Calculations on GaAlN2 (P3m1) with MS2 yield an effective mass of electrons of 0.23 mₑ.
With DFT (r2SCAN), we obtain for orthorhombic PdPtSn8 (C222) (ε_[100] = -1.5%, uniaxial) a length of lattice vector a of 6.376 Å, a unit-cell edge length b of 11.69 Å, a cell parameter along the c axis of 6.438 Å, a mass per unit volume of 8.657 g/cm^3, an average nearest-neighbour interatomic distance of 2.789 Å and a smallest first-neighbour distance of palladium of 2.786 Å.
Calculations on monoclinic ZrSnGe4Si2O16 (Cm) (ε_[001] = -2.4%, uniaxial) with DFT (r2SCAN) yield a maximum first-shell bond length around zirconium of 2.100 Å and an average transverse strain of 0.686 %.
Calculations on rhombohedral MnGeCl6 (R3) with MACE-MPA-0 (machine-learned potential) (remark: doubtful: it includes the strain energy of another functional's geometry) yield an E_form of -1.00 eV atom⁻¹.
With PET-MAD-S 1.6 (machine-learned potential), we obtain for hexagonal Na2AlBC2 (P-6m2) (at p = 4 GPa) (remark: without LO-TO splitting) a highest phonon wavenumber at q = 0 (without LO–TO splitting) of 1022 cm-1.
With DFT (r2SCAN), we obtain for trigonal AlBP2 (P3m1) a volume per atom of 15.9 Å³ per atom.
With PET-MAD-S 1.6 (machine-learned potential), we obtain for rhombohedral NaGaF4 (R-3m) (remark: doubtful: the cell is unstable against strain in DFT) an elastic stiffness c11 of 85.61 GPa, an elastic stiffness c12 of 120.4 GPa, an elastic stiffness c13 of 53.08 GPa, an elastic stiffness c33 of 103.9 GPa and an elastic stiffness c44 of 47.31 GPa.
With SevenNet-0 (machine-learned potential), we obtain for fcc calcium metal (Fm-3m) (ε_[001] = -2%, uniaxial) a volume per atom of 42.0 Å³ per atom. In experiments on unstrained Ca (Fm-3m), the volume is 43.93 Å³/atom (298 K, diffraction).
With optB86b-vdW, we obtain for rhombohedral IrNiSi4 (R-3m) (remark: doubtful: it includes the strain energy of another functional's geometry) an E_form of -0.39 eV atom⁻¹.
With DFT-PBEsol, we obtain for hexagonal ErGa2 (P6/mmm) a magnetic moment per atom of 0.83 μB/atom.
With DFT-PBEsol, we obtain for tetragonal CSi5N8 (I-4) (-1.5% strain along [001], no Poisson relaxation) an average nearest-neighbour interatomic distance of 1.638 Å, a smallest first-neighbour distance of carbon of 1.521 Å and a maximum first-shell bond length around carbon of 1.521 Å.
With optB88-vdW, we obtain for cubic lead zirconium oxide (PbZrO3) (Pm-3m) (same cell size and shape as PbTiO3) a calculated band gap of 2.54 eV.
With vdW-DF-cx, we obtain for copper (Cu) a calculated band gap of 0.00 eV. Measurements on it find a band gap of 0 eV (a metal, no gap).
With DFT-PBEsol, we obtain for LaCu5 (P6/mmm) (on the lattice of LaCo5) a density of electronic states g(E) within roughly 0.2 eV on either side of the Fermi level of 0.630 states/eV per atom.
Calculations on Ru2AlNi (P2/m) (at 5 GPa) with DFT-PBEsol yield a volume per atom of 12.5 Å³ per atom.
Calculations on orthorhombic Mg14ZnAl (Amm2) with DFT-PBE yield a calculated band gap of 0.00 eV.
Calculations on a 2D sheet of manganese diiodide (MnI2) (uniaxial Δa/a_0 = -1%, with a the shortest lattice vector) with DFT-PBEsol yield a magnetic moment per atom of 0.00 μB/atom.
With DFT-PBEsol, we obtain for hexagonal disodium peroxide (NaO) (P-62m) a softest optical mode frequency at q = 0 (negative if unstable) of 148.3 cm-1, a relative permittivity ε_r (electronic contribution, averaged over directions) of 2.506, an orientationally averaged refractive index in the long-wavelength limit of 1.583 and an optical birefringence (extraordinary minus ordinary) of 0.136.
Calculations on orthorhombic Zr3GeO8 (Pmm2) with revPBE yield an effective mass of electrons of 0.50 mₑ.
With PET-OMat-S (machine-learned potential), we obtain for cubic ordered Ta0.5Nb0.5W (F-43m) a G_Hill of 68.30 GPa, a Hill Young's modulus E_H of 186.6 GPa, an elastic stiffness c11 of 330.8 GPa, an elastic stiffness c12 of 182.7 GPa, an elastic stiffness c44 of 64.73 GPa and a VRH Poisson's ratio of 0.366.
Calculations on cubic ordered W0.5Mo0.5O3 (Fm-3m) (ε_[111] = +0.5%, uniaxial) with DFT-PBE yield a length of lattice vector a of 7.644 Å, a mass per unit volume of 5.588 g/cm^3, an average nearest-neighbour interatomic distance of 1.909 Å, a smallest first-neighbour distance of molybdenum of 1.908 Å, a maximum first-shell bond length around molybdenum of 1.908 Å and an average transverse strain of -0.180 %.
Calculations on rhombohedral molybdenum(IV) selenide (MoSe2) (R3m) (same cell size and shape as MoS2) with GW (G₀W₀@PBEsol) yield a calculated band gap of 0.89 eV. Measurements on MoSe2 (R3m) find an optical gap of 1.54 eV (nanostructure, 1 layer, photoluminescence).
Calculations on zinc-blende Si0.5Ge0.5 (ε_[111] = -2%, uniaxial) with GFN1-xTB (tight binding) (remark: without LO-TO splitting) yield a highest phonon wavenumber at q = 0 (without LO–TO splitting) of 347 cm-1. Measurements on Si0.5Ge0.5 (diamond-type random alloy, Fd-3m) find a highest zone-centre phonon of 490 cm⁻¹ (film, 300 K, Raman scattering).
With revPBE, we obtain for rhombohedral Li2HfMoO6 (R3) (+0.8% (0001) biaxial strain) a volume per atom of 12.3 Å³ per atom.